{"compound": "vacancy-ordered double perovskite Cs₂TeBr₆", "system": "geometry from r2SCAN plus rVV10 nonlocal correlation", "method": "G0W0 from HSE06", "theoretical Eg [eV]": 3.5, "expt.": "optical gap 2.68 eV (powder, UV-visible absorption)"}
{"compound": "tetragonal TlSe", "method": "DFT-LDA", "E_form [eV per atom]": -0.2, "expt.": "formation enthalpy -61.3 kJ/mol, or -0.318 eV/atom (298 K)"}
{"compound": "K₂ReH₉", "space_group": "P6̄2m", "method": "HSE06+D3", "lattice constant a [Å]": 9.319, "lattice parameter c [Å]": 5.378, "expt.": "a = 9.607, c = 5.508 Å (hexagonal)"}
{"compound": "CuNb₃O₈", "space_group": "P2₁/c", "method": "revPBE", "mean atomic volume [Å3/atom]": 12, "expt.": "volume 11.67 Å³/atom (diffraction)"}
{"compound": "YbPO4", "space_group": "I41/amd", "method": "LAK", "E_form [eV per atom]": -3.1, "expt.": "formation enthalpy -1937 kJ/mol (powder, 298 K, oxide-melt drop solution calorimetry)"}
{"compound": "antifluorite Na₂O", "method": "rev-vdW-DF2", "mean atomic volume [Å3/atom]": 14, "expt.": "volume 14.25 Å³/atom (diffraction)"}
{"compound": "chalcopyrite AgAlS₂", "method": "r2SCAN-L", "E_form [eV per atom]": -0.9}
{"compound": "layered perovskite Nd₂Ti₂O₇", "method": "HSE06+D3", "lattice constant a [Å]": 7.605, "b-axis length [Å]": 5.427, "lattice parameter c [Å]": 12.927, "interaxial angle β [degrees]": 98.52, "expt.": "a = 7.67, b = 5.46, c = 12.99 Å (on the paper's own axes)"}
{"compound": "Tl₃AsS₄", "space_group": "Pnma", "method": "DFT-LDA", "E_form [eV per atom]": -0.3}
{"compound": "OsSe₂", "space_group": "Pa3̄", "method": "BLYP", "lattice constant a [Å]": 6.136, "expt.": "a = 5.93 Å (C2 (pyrite type))"}
{"compound": "Re₂O₇", "space_group": "P2₁2₁2₁", "method": "rVV10", "E_form [eV per atom]": -1.7, "expt.": "formation enthalpy -1240.1 kJ/mol (298 K)"}
{"compound": "Fe₂GeO₄", "space_group": "Fd3̄m", "method": "rVV10", "lattice constant a [Å]": 8.493, "expt.": "a = 8.405 Å (8 K, synchrotron X-ray powder diffraction)"}
{"compound": "Ba₆SbB₃S₁₂", "space_group": "P2₁/c", "method": "HSE06, corrected for spin-orbit coupling", "theoretical minimum direct energy gap [eV]": 3.41}
{"compound": "312 MAX phase Ti₃GeC₂", "method": "vdW-DF2", "net magnetic moment μ [μB per atom]": 0.0}
{"compound": "CdP₄", "space_group": "P2₁/c", "method": "revPBE+D3", "lattice constant a [Å]": 5.185, "b-axis length [Å]": 5.060, "lattice parameter c [Å]": 7.539, "interaxial angle β [degrees]": 99.68, "expt.": "a = 5.27, b = 5.19, c = 7.66 Å (X-ray diffraction, on the paper's own axes)"}
{"compound": "Y₅Sn₃", "space_group": "P6₃/mcm", "method": "RPBE", "mean atomic volume [Å3/atom]": 29, "expt.": "volume 28.03 Å³/atom (diffraction)"}